First-principles data

With DFT-HSE06, we obtain for manganese(II) fluoride in Pa-3 a highest Γ-point phonon frequency without LO–TO splitting (HSE06) of 409 1/cm, an integrated molar absorption coefficient of the strongest IR line at the HSE06 level of 295 km/mol per formula unit, a summed intensity of all IR-active modes per unit volume with the HSE06 hybrid functional of 21.32 km/mol per Å³, a HSE06 intensity of the strongest IR band as a share of the total IR intensity of 38 % and a wavenumber of the most intense infrared band calculated with HSE06 of 264 1/cm. When MnF2 (rutile, antiferromagnetic, P42/mnm) is measured, the highest zone-centre phonon is 480.5 cm⁻¹ (5 K, Raman scattering).

With r²SCAN+rVV10, we obtain for Sr6Y2O9 in P-3m1 a formation energy per atom of -3.29 eV per atom.

With DFT-r2SCAN, we obtain for Pt8Zn3Si5 in Pm a formation energy per atom of -0.66 eV per atom.

With r²SCAN+rVV10, we obtain for RbBiO3 in Pm-3m a formation energy per atom of -1.26 eV per atom.

With DFT-r2SCAN, we obtain for VMo3N in P4/nmm a magnetic moment of 0.00 μ_B/atom.

Calculations on Ba9Sn5Br16 in R-3m (wavelength: 555, thickness: 200) with DFT-r2SCAN yield a minimum ħω_p over polarizations of 0.00 eV, a second-largest principal plasma energy ħω_p as a fraction of the largest of 1, an optical reflectance for 555 nm light of 28 %, a −ε′/ε″ (555 nm) of 0.00, a lightness L* of 59 and an a* of 0.00.

With DFT-r2SCAN, we obtain for MnBi in P63/mmc a bulk modulus of 58 GPa.

With DFT-HSE06, we obtain for Ba3Sc2IrO9 in Immm a computed min. direct gap of 1.66 eV.

Calculations on ordered Sn0.25Ge0.5Si0.25 in I-42d (temperature: 300) with Boltzmann equation in r²SCAN yield a mean phonon thermal conductivity at room temperature calculated with the r2SCAN functional of 28.9 W/m-K, a κ_lat along the lowest-conductivity axis (T = 300 K, BTE, r²SCAN) of 26.45 W/m-K, a κ_L anisotropy (max/min) at room temperature from the r²SCAN phonon BTE of 1.14, a r2SCAN Boltzmann-equation mean phonon linewidth relative to frequency at room temperature of 0.26 % and an off-diagonal fraction κ_OD/κ_L at room temperature (BTE, r2SCAN) of 0.56 %.

With r²SCAN+rVV10, we obtain for Cu4Mn13Al11Te32 in P-4 a shear modulus of 15 GPa and an elastic modulus of 40 GPa.

Calculations on Na12Si3N8 in C2 with DFT-r2SCAN yield a formation energy per atom of -0.42 eV per atom.

Calculations on Ni11O12 in P-3m1 with DFT-r2SCAN yield a density of 6.57 g/cc, a decomposition energy (negative if stable) of 41 meV per atom, an energy of cohesion of 4.83 eV per atom and an electronic density of states at the Fermi level N(E_F) of 0.46 per eV per atom.

Calculations on Cu2CdSiTeSe3 in Cm with AMSET without the carriers' screening of phonons (r²SCAN's bands fitted to HSE06's, with spin-orbit coupling) yield a polar optical phonon (POP) fraction of intrinsic hole scattering at room temperature of 97 %, a thermoelectric power factor (PF) anisotropy ratio, best/worst axis, with hole doping optimized for the best axis (AMSET, T = 300 K) of 2.2, an AMSET best-axis power factor S²σ at optimal hole doping at room temperature of 17.9 μW/(cm K²), a p-type conductivity at p = 10¹⁹ cm⁻³ and 300 K (AMSET) of 82 S/cm and a hole mobility at p = 10¹⁹ cm⁻³ and 300 K (AMSET) of 51 cm2/V·s.

With DFT-r2SCAN, we obtain for Ge3O4(AsO4) in P-4 a computed band gap E_g of 0.61 eV.

With DFT-r2SCAN, we obtain for 3R-lithium titanium disulfide in R-3m a magnetic moment of 0.00 μ_B/atom.

With DFT-HSE06, we obtain for HgGe2Si2O7 in P-1 a formation energy per atom of -2.04 eV per atom.